Computed values

## orthorhombic vanadium(IV) oxide (No. 63)
r2SCAN+U results
calculated electronic band gap: 0.36 eV
experiment: VO2 (monoclinic, P21/c): optical gap = 0.62 eV (semiconducting phase, just below the 340 K transition, optical measurements)

## ScCrB4 (Cmmm)
r2SCAN results
calculated electronic band gap: 0.00 eV

## cubic Cs$_{2}$GeI$_{6}$ (No. 225)
HSE06 results
calculated electronic band gap: 0.60 eV

## rhombohedral NaBa$_{3}$BiO$_{6}$ (No. 167)
r2SCANh results
calculated electronic band gap: 3.44 eV

## hexagonal KLuTe$_{2}$ (No. 194)
HSE06 results
calculated electronic band gap: 2.01 eV

## rhombohedral lithium hexafluoroarsenate(V) (No. 148)
HSE06 results
calculated electronic band gap: 8.41 eV

## NiAs-type CrTe (P63/mmc)
PBE results
calculated electronic band gap: 0.00 eV
experiment: band gap = 0 eV (B8_1 (NiAs type), metallic, no gap)

## Si2As2Se7 (Imm2)
HSEsol results
calculated electronic band gap: 2.29 eV

## monoclinic Fr$_{4}$TlIBr$_{4}$ (No. 8)
r2SCAN+rVV10 results
calculated electronic band gap: 3.49 eV

## BaAu2Te2 (Pnma)
r2SCAN+rVV10 results
calculated electronic band gap: 0.48 eV

## monoclinic Cd(CN)$_{2}$ (No. 12)
r2SCAN results
calculated electronic band gap: 4.15 eV

## RbK3S2 (R3m)
GW (G0W0@r2SCAN) results
calculated electronic band gap: 4.13 eV

## monoclinic CsBC$_{2}$O$_{6}$ (No. 5)
PBE results
calculated electronic band gap: 5.30 eV

## tetragonal K$_{4}$HgO$_{2}$F$_{2}$ (No. 139)
r2SCANh results
calculated electronic band gap: 3.12 eV

## orthorhombic tantalum dioxide bromide (No. 63)
r2SCAN results
calculated electronic band gap: 2.04 eV

## Na7Re2N7 (P1)
r2SCAN results
calculated electronic band gap: 2.19 eV

## orthorhombic potassium monoferrite (No. 46)
BEEF-vdW results
calculated electronic band gap: 1.93 eV

## cubic Ba$_{2}$YAsO$_{6}$ (No. 225)
DD-r2SCANH with spin-orbit coupling results
calculated electronic band gap: 6.48 eV

## monoclinic SrLaTiO$_{4}$ (No. 12)
r2SCAN results
calculated electronic band gap: 0.00 eV

## tetragonal Ni$_{5}$PtZn$_{2}$ (No. 115)
r2SCAN results
calculated electronic band gap: 0.00 eV

## monoclinic Sr$_{2}$Sb$_{2}$O$_{2}$Se$_{3}$ (No. 15)
HSE06 results
calculated electronic band gap: 2.10 eV
experiment: Sr2Sb2O2Se3 (P21/c): optical gap = 1.72 eV (at an unstated temperature, by diffuse reflectance, on a powder)

## hexagonal TaRhSn (No. 194)
r2SCAN results
calculated electronic band gap: 0.00 eV

## rhombohedral K$_{4}$PtH$_{2}$ (No. 166)
HSE06 results
calculated electronic band gap: 2.61 eV

## KBiF6 (P312)
PBE0 results
calculated electronic band gap: 6.63 eV